With HSE06, we obtain for Cs2SrZn2S4 in C2/m, #12 a calculated direct gap Eg,dir of 3.415 eV.
Calculations on GaAl6BN8 in F-43m (at 4.5 GPa) with PBE0 yield a calculated direct gap Eg,dir of 5.221 eV.
Calculations on Cd4Zn3S5Te2 in R3m (-0.5% biaxial strain in the (0001) plane) with HSE06 yield a calculated direct gap Eg,dir of 0.467 eV, a total energy per atom referenced to zero strain of 0.378 meV atom⁻¹ and a ⟨σ∥⟩ (tension positive) of -0.489 GPa.
Calculations on Mg6SO3Se2 in P1, #1 (at 6 GPa) with B3PW91 yield a calculated direct gap Eg,dir of 4.456 eV.
Calculations on Cs2ZrBr5I in I4mm, #107 with r2SCAN+rVV10 yield a calculated direct gap Eg,dir of 2.762 eV.
With DD-PBE0, we obtain for LiZrIrSi in F-43m, #216 a calculated direct gap Eg,dir of 2.377 eV.
Calculations on HfSn4S6Se4 in P3m1, #156 (+1.5% biaxial strain in the (0001) plane) with rev-vdW-DF2 yield a calculated direct gap Eg,dir of 0.756 eV.
Calculations on half-Heusler TiIrSb in F-43m, #216 (at 2 GPa) with HISS yield a calculated direct gap Eg,dir of 2.879 eV. Experiment gives TiIrSb (F-43m) at ambient pressure a smallest direct gap of 2.4 eV (powder, diffuse reflectance).
Calculations on CuBC4N4 in P-43m (-1.6% biaxial strain in the (001) plane) with mTASK yield a calculated direct gap Eg,dir of 3.953 eV.
With HSE06, we obtain for Cd2Zn3S3Se2 in Imm2, #44 (+3% biaxial strain in the (010) plane, other dimensions held) a calculated direct gap Eg,dir of 2.006 eV.
Calculations on Na2TlInBr4 in P2/m, #10 (+3% uniaxial strain along [100], other dimensions held) with LAK yield a calculated direct gap Eg,dir of 3.130 eV.
Calculations on Al2SeSBr2 in P-1, #2 with r2SCAN+D3(BJ)-ATM yield a calculated direct gap Eg,dir of 3.713 eV.
With DD-RSH-CAM, we obtain for half-Heusler TiRhBi a calculated direct gap Eg,dir of 1.603 eV.
Calculations on hexagonal cadmium telluride (+1% uniaxial strain along [0001]) with sX-LDA yield a calculated direct gap Eg,dir of 1.313 eV, a total energy per atom referenced to zero strain of 0.416 meV atom⁻¹ and a tension-positive uniaxial stress of 0.562 GPa. In experiments on CdTe (wurtzite, P63mc), the band gap is 1.53 eV (nanostructure, micro-photoluminescence).
Calculations on LiZrRuBi in F-43m, #216 with vdW-DF-cx yield a calculated direct gap Eg,dir of 0.987 eV.
With HSE06, we obtain for delafossite copper gallium oxide (+0.8% uniaxial strain along [0001]) a calculated direct gap Eg,dir of 3.755 eV. As measured, CuGaO2 (Pna21) has an optical gap of 1.47 eV (at an unstated temperature, by diffuse reflectance, on a powder).